| formula | symmetry | case | method | remark | result | measured |
|---|---|---|---|---|---|---|
| Nb3ZrN4 | No. 139 | - | PET-MAD-S 1.6 (machine-learned potential) | - | E_form -1.32 eV per atom | - |
| bcc Mo | - | - | GGA-PBEsol | - | bulk resistivity at room temperature 5.3 μΩ·cm | resistivity 5.2 μΩ cm (bulk) |
| ZrHf2S2Se2Te2 | No. 12 | - | rev-vdW-DF2 | - | density of states within about 0.4 eV of the Fermi energy 0.200 states/eV per atom; energy relative to the composition-weighted average of Hf3S2Se2Te2 and Zr3S2Se2Te2 in their C2/m forms -11.15 meV per atom | - |
| SnInAgTeSe3 | No. 1 | - | SCAN | - | calculated energy band gap 0.93 eV | - |
| SnScMg2 | No. 123 | under an applied pressure of 6 GPa | GGA-PBEsol | - | lowest q = 0 optical phonon frequency ν_opt (minus sign if imaginary) 161.8 cm^-1 | - |
| Ag3LiS2 | R-3m | - | LDA | doubtful: it relaxed to a cell whose proportions differ from the given one's by over 8% | C11 39.25 GPa; C12 21.00 GPa; C13 35.48 GPa; C33 82.95 GPa; C44 7.41 GPa | - |
| TiNi5P | P4/mmm | - | r²SCAN | - | E_form -0.48 eV per atom | - |
| CuRbO2 | No. 63 | - | r²SCAN | - | V/N 19.4 Å³/atom | volume 19.50 Å³/atom (diffraction) |